According to SCAN, Se1 Sn1 Te1 Zn1 (Amm2) has a near-Fermi-level density of states (DOS, window half-width ≈ 0.2 eV) of 0.384 states/eV per atom and a ⟨vF⟩ of 6.849 10⁵ m/s.
At the HSE06 level, intermetallic BaPt₃Cu₂ (P6/mmm) (ε = +2.4% along [0001], all other strain components zero) shows a near-Fermi-level density of states (DOS, window half-width ≈ 0.2 eV) of 0.216 states/eV per atom, a strain energy Es of 6.788 meV/atom and a uniaxial stress (tension positive) of 4.950 GPa.
According to r²SCAN, intermetallic Ta₂Zn₃Al₃ (Pmmm) (lattice fixed to that of Hf₂Zn₃Al₃) has a near-Fermi-level density of states (DOS, window half-width ≈ 0.2 eV) of 0.318 states/eV per atom.
At the optB86b-vdW level, iron silicide (Fe₅Si) (C2/m) (non-spin-polarized) shows a near-Fermi-level density of states (DOS, window half-width ≈ 0.2 eV) of 1.603 states/eV per atom.
At the LDA level, intermetallic FePt₃ (I4/mmm) (biaxial ε∥ = -0.75%, (001) plane) shows a near-Fermi-level density of states (DOS, window half-width ≈ 0.2 eV) of 1.180 states/eV per atom, a ⟨vF⟩ of 2.856 10⁵ m/s, a spin polarization near the Fermi level of -11.04 %, a highest spin moment of any atom of 2.972 μB, a magnetocrystalline anisotropy energy (MAE, easy axis positive) of -0.216 meV/atom and a MAE per unit volume (positive for easy-axis anisotropy) of -2.491 MJ/m³. In the lab, FePt3 (chemically disordered, Fm-3m) shows a magnetic anisotropy constant of 0.006 MJ/m³ (film, uniaxial Ku, disordered by ion irradiation). In the lab, unstrained FePt3 (Cu3Au type, Pm-3m) shows an ordered moment of 3.3 μB (for Fe, 0 K, saturation moment).
According to HSE06, intermetallic La₂AgAuGa₄ (Amm2) has a near-Fermi-level density of states (DOS, window half-width ≈ 0.2 eV) of 0.313 states/eV per atom.
At the r²SCAN level, iron silicide (Fe₃Si) (Fm3̄m) shows a near-Fermi-level density of states (DOS, window half-width ≈ 0.2 eV) of 0.712 states/eV per atom, a ⟨vF⟩ of 4.115 10⁵ m/s, a spin polarization near the Fermi level of -41.11 %, a Hill shear modulus of 51.76 GPa, a Young's modulus (Voigt–Reuss–Hill average) of 141.3 GPa and a C11 of 187.6 GPa. Experimentally, Fe3Si (Fm-3m) has a shear modulus of 88 GPa (experimental value quoted from Rausch and Kayser), a Young's modulus of 228 GPa (experimental value quoted from Rausch and Kayser) and a C11 of 232 GPa (single crystal, 293 K, ultrasonic).
According to PBEsol, intermetallic Co₃Ru₇ (C2/m) (lattice fixed to that of Co₃Ni₇) has a near-Fermi-level density of states (DOS, window half-width ≈ 0.2 eV) of 0.821 states/eV per atom.
At the SCAN level, Pd2CuGa (P4/mmm) (-1.6% biaxial strain in the (001) plane) shows a near-Fermi-level density of states (DOS, window half-width ≈ 0.2 eV) of 0.185 states/eV per atom.
According to rev-vdW-DF2, ruthenium gold oxide (RuAu₂O₅) (I4mm) (lattice fixed to that of RuCu₂O₅) has a near-Fermi-level density of states (DOS, window half-width ≈ 0.2 eV) of 0.409 states/eV per atom.
According to PBEsol, A15 V₃Au (Pm3̄n) has a near-Fermi-level density of states (DOS, window half-width ≈ 0.2 eV) of 1.747 states/eV per atom.
At the BEEF-vdW level, zirconium molybdenum nickel germanide (ZrMoNi₂Ge₄) (P4mm) shows a near-Fermi-level density of states (DOS, window half-width ≈ 0.2 eV) of 0.673 states/eV per atom, a spin polarization near the Fermi level of -14.44 % and a highest spin moment of any atom of 0.149 μB.
According to mTASK, γ''-NbNi3 (I4/mmm) has a near-Fermi-level density of states (DOS, window half-width ≈ 0.2 eV) of 0.364 states/eV per atom and a ⟨vF⟩ of 4.568 10⁵ m/s.
According to TASK, intermetallic CoPtCuAl₆ (P4mm) has a near-Fermi-level density of states (DOS, window half-width ≈ 0.2 eV) of 0.414 states/eV per atom.
At the r2SCAN+rVV10 level, Re2 S4 Se2 Ti1 (P3m1) (at 2 GPa) shows a near-Fermi-level density of states (DOS, window half-width ≈ 0.2 eV) of 0.573 states/eV per atom.
At the AM05 level, intermetallic Sc₄CoAg₃ (P4/mmm) (ε = +3.6% along [001], all other strain components zero) shows a near-Fermi-level density of states (DOS, window half-width ≈ 0.2 eV) of 0.944 states/eV per atom and a highest spin moment of any atom of 0.001 μB.
According to LDA, platinum selenide (PtSe₂) (P6₃/mmc) has a near-Fermi-level density of states (DOS, window half-width ≈ 0.2 eV) of 0.564 states/eV per atom.
According to rSCAN, Br2 I4 Nb1 Tl2 (I4/mmm) has a near-Fermi-level density of states (DOS, window half-width ≈ 0.2 eV) of 0.717 states/eV per atom.
According to PBEsol, intermetallic RuIr (P3̄m1) (biaxial ε∥ = -2%, (0001) plane) (remark: doubtful: the average over energy may be far from the value at the Fermi level itself, and can even change the other way) has a near-Fermi-level density of states (DOS, window half-width ≈ 0.2 eV) of 0.873 states/eV per atom.
According to PBEsol+SOC, indium aluminum selenide (In₂AlSe₄) (I4̄) has a near-Fermi-level density of states (DOS, window half-width ≈ 0.2 eV) of 0.329 states/eV per atom.
At the r²SCAN level, La2CoCuO6 (R-3) (remark: doubtful) shows a near-Fermi-level density of states (DOS, window half-width ≈ 0.2 eV) of 0.492 states/eV per atom and a spin polarization near the Fermi level of -50.14 %.
According to OFR2, Ca2MgRhO6 (R-3) (-3.6% biaxial strain in the (0001) plane) (remark: not the ground state) has a near-Fermi-level density of states (DOS, window half-width ≈ 0.2 eV) of 0.699 states/eV per atom and a highest spin moment of any atom of 0.000 μB.
According to HSE06, Hf4Ru3Zn (P4/mmm) (on the lattice of Hf4Fe3Zn) has a near-Fermi-level density of states (DOS, window half-width ≈ 0.2 eV) of 0.153 states/eV per atom.
According to LDA (VWN), intermetallic Sc₄AuAg₂Cd (R3̄m) (+3% uniaxial deformation along [0001]) has a near-Fermi-level density of states (DOS, window half-width ≈ 0.2 eV) of 0.957 states/eV per atom.
According to r²SCAN, intermetallic Eu₂MgZnAl₆ (C222) (biaxial ε∥ = +3%, (100) plane) (remark: doubtful) has a near-Fermi-level density of states (DOS, window half-width ≈ 0.2 eV) of 0.480 states/eV per atom.
At the BLYP level, Sc6CN2 (C2/m) shows a near-Fermi-level density of states (DOS, window half-width ≈ 0.2 eV) of 0.663 states/eV per atom.
According to PBEsol, Li3BiTe4 (I4/mmm) has a near-Fermi-level density of states (DOS, window half-width ≈ 0.2 eV) of 0.839 states/eV per atom.
According to r²SCAN, intermetallic SrMg₆Al₂ (P4/mmm) (biaxial ε∥ = -0.75%, (001) plane) (remark: doubtful) has a near-Fermi-level density of states (DOS, window half-width ≈ 0.2 eV) of 0.350 states/eV per atom.
At the LDA level, lanthanum palladium aluminum silicide (La₂Pd₄Al₃Si) (P4̄m2) (remark: doubtful) shows a near-Fermi-level density of states (DOS, window half-width ≈ 0.2 eV) of 0.638 states/eV per atom.
At the PBEsol level, europium palladium boride (EuPd₃B) (Pm3̄m) shows a near-Fermi-level density of states (DOS, window half-width ≈ 0.2 eV) of 2.015 states/eV per atom, a spin polarization near the Fermi level of 62.67 %, a C11 of 199.6 GPa, a C12 of 111.2 GPa, a C44 of -9.40 GPa and a highest spin moment of any atom of 6.649 μB.
At the r²SCAN level, Br1 Ce2 Cl1 Se2 (P4̄m2) (+1% uniaxial deformation along [001]) shows a near-Fermi-level density of states (DOS, window half-width ≈ 0.2 eV) of 2.887 states/eV per atom, a spin polarization near the Fermi level of 99.84 %, a highest spin moment of any atom of 0.946 μB and a uniaxial stress (tension positive) of 1.087 GPa.
According to r²SCAN, intermetallic MgZrNi₄ (F4̄3m) has a near-Fermi-level density of states (DOS, window half-width ≈ 0.2 eV) of 0.578 states/eV per atom, a Hill shear modulus of 77.30 GPa, a Young's modulus (Voigt–Reuss–Hill average) of 200.8 GPa, a C11 of 243.8 GPa, a C12 of 127.6 GPa and a C44 of 93.58 GPa.